Simulation summary

| formula | symmetry | case | theory | remark | result | experimental value |
|---|---|---|---|---|---|---|
| wurtzite-structure GaN containing 16.7 at.% beryllium and 16.7 at.% silicon relative to total cations | - | fully relaxed, single Ga32Be8Si8N48 SQS | HSE | not checked against measurements | lattice constant a 3.090 Å; lattice constant c 5.012 Å | - |
| La-doped layered hexagonal Al0.67Sc0.33N (8.33% of cation sites, layers held flat) | - | lattice-matched in plane to wurtzite (0001), biaxially strained by 0%, one SQS supercell (Al28Sc16La4N48) | DFT-LDA | not checked against measurements | lattice constant a 3.308 Å; lattice constant c 4.573 Å | - |
| anatase TiO2 with 2 La for Ti and 2 interstitial Li in 8 formula units | - | lowest arrangement found, stress-free, space group P-1, the ideal anatase cell's axes a ≤ b | GGA-PBEsol | not checked against measurements; the anatase cell is partly reconstructed | lattice constant a 3.749 Å; lattice constant b 3.851 Å; lattice constant c 11.163 Å; volume per formula unit 39.44 Å³; largest deviation of a cell angle from 90° 11.6 degrees | - |
| polar orthorhombic HfO2 (space group Pca2_1) with 3.12% of the cations replaced by Ba and 6.25% by Nb | - | fully relaxed, single Hf29Nb2BaO64 SQS | GGA-PBEsol | not checked against measurements | lattice constant a 5.246 Å; lattice constant b 5.037 Å; lattice constant c 5.063 Å | - |
| Ca-substituted perovskite SrTiO3 (4 Ca on Sr sites per 8 formula units) | - | one quasi-random cell, (001) film clamped to the lattice of SrMoO3, space group Pm, pseudocubic axes a ≤ b | r²SCAN+rVV10 | not checked against measurements; for one orientation of the dopants | lattice constant a 3.961 Å; lattice constant b 3.961 Å; lattice constant c 3.784 Å; volume per formula unit 59.36 Å³ | - |
| LiTl | Pm-3m | - | GGA-PBEsol | - | lattice constant a 3.416 Å | a = 3.424 Å (CsCl type) |
| Hf0.5Zr0.5O2 in the polar orthorhombic Pca2_1 structure with La replacing 3.12% and Ga replacing 3.12% of the cations, charge-balanced by vacancies on 1.56% of the O sites | - | fully relaxed, single Hf15Zr15LaGaO63 SQS | GGA-PBEsol | not checked against measurements | lattice constant a 5.245 Å; lattice constant b 5.028 Å; lattice constant c 5.079 Å | - |
| cubic rocksalt (B1) AlN with 16.7% dysprosium substitution on the cation sublattice | - | fully relaxed, single Al40Dy8N48 SQS | r²SCAN | not checked against measurements | lattice constant a 4.246 Å | - |
| HfO2 in the polar orthorhombic Pca2_1 structure with La replacing 3.12% and Sc replacing 3.12% of the cations, charge-balanced by vacancies on 1.56% of the O sites | - | fully relaxed, single Hf30LaScO63 SQS | r²SCAN | not checked against measurements | lattice constant a 5.256 Å; lattice constant b 5.037 Å; lattice constant c 5.083 Å | - |
| wurtzite-structure AlN containing 4.17 at.% gallium and 4.17 at.% lutetium relative to total cations | - | fully relaxed, single Al44Ga2Lu2N48 SQS | HSE | not checked against measurements | lattice constant a 3.135 Å; lattice constant c 5.001 Å | - |
| superlattice built from repeated rutile TiO2/HfO2 (110) bilayers | - | 1/1 cation-plane stacking, zero stress, Pm symmetry, ideal rutile axes a ≤ b | r²SCAN+rVV10 | not checked against measurements | lattice constant a 4.732 Å; lattice constant b 4.732 Å; lattice constant c 3.107 Å; volume per formula unit 34.77 Å³; largest deviation of a cell angle from 90° 1.3 degrees | - |
| polar orthorhombic HfO2 (space group 29) with cation-site La at 6.25% and compensating O vacancies on 1.56% of the O sublattice | - | (111) film, -2% biaxial strain, one Hf30La2O63 SQS | GGA-PBEsol | not checked against measurements | lattice constant a 5.212 Å; lattice constant b 5.010 Å; lattice constant c 5.068 Å | - |
| wurtzite-structure AlN containing 4.17 at.% boron and 4.17 at.% lutetium relative to total cations | - | fully relaxed, single Al44B2Lu2N48 SQS | DFT-LDA | not checked against measurements | lattice constant a 3.090 Å; lattice constant c 4.937 Å | - |
| Li4RhH4 | I4/m | - | r²SCAN | - | lattice constant a 6.249 Å; lattice constant c 4.076 Å | a = 6.36 Å (single crystal, single-crystal X-ray precession photographs) |
| polar orthorhombic Hf0.5Zr0.5O2 (space group 29) with cation-site Ho at 6.25% and compensating O vacancies on 1.56% of the O sublattice | - | fully relaxed, single Hf15Zr15Ho2O63 SQS | r²SCAN+rVV10 | not checked against measurements | lattice constant a 5.263 Å; lattice constant b 5.055 Å; lattice constant c 5.091 Å | - |
| rock salt ZnO with Sr on 8.33% of the cation sites | - | stress-free, one quasi-random Zn44Sr4O48 cell | r²SCAN | not checked against measurements | lattice constant a 4.371 Å | - |
| sphalerite-type Al0.83Sc0.17N with In occupying 16.7% of the cation sublattice | - | fully relaxed, single Al32Sc8In8N48 SQS | r²SCAN | not checked against measurements | lattice constant a 4.554 Å | - |
| Mg2Ni3Si Laves phase | - | - | RPBE | - | lattice constant a 5.0534 Å; lattice constant c 11.1571 Å | a = 5.004, c = 11.089 Å |
| Mo2N | I41/amd | - | r²SCAN | the lattice has imaginary phonons at 295 K in one or more functionals | lattice constant a 4.2546 Å; lattice constant c 7.9265 Å | a = 4.2, c = 8 Å (diffraction) |
| anatase TiO2 with 1 Lu for Ti and 1 Ta for Ti in 8 formula units | - | lowest arrangement found, stress-free, space group P2, the ideal anatase cell's axes a ≤ b | GGA-PBEsol | not checked against measurements | lattice constant a 3.829 Å; lattice constant b 3.829 Å; lattice constant c 9.802 Å; volume per formula unit 35.93 Å³; largest deviation of a cell angle from 90° 0.1 degrees | - |
| cubic rocksalt (B1) ZnO with 25% strontium substitution on the cation sublattice | - | fully relaxed, single Zn36Sr12O48 SQS | r²SCAN+rVV10 | not checked against measurements | lattice constant a 4.540 Å | - |
| HfO2 with molybdenum on 6.25% of its cation sites and charge-compensating vacancies on 3.12% of its cation sites, in the polar orthorhombic Pca2_1 phase | - | fully relaxed, single Hf29Mo2O64 SQS | r²SCAN+rVV10 | not checked against measurements | lattice constant a 5.237 Å; lattice constant b 4.997 Å; lattice constant c 5.033 Å | - |
| Nb4AlC3 MAX phase | - | - | r²SCAN | - | lattice constant a 3.142 Å; lattice constant c 24.284 Å | a = 3.123, c = 24.109 Å (413 MAX phase) |
| rocksalt MgO | - | (001) film, +2% epitaxial strain, I4/mmm structure, pseudocubic cell with a ≤ b | r²SCAN+rVV10 | not checked against measurements | lattice constant a 4.271 Å; lattice constant b 4.271 Å; lattice constant c 4.141 Å; volume per formula unit 18.88 Å³ | - |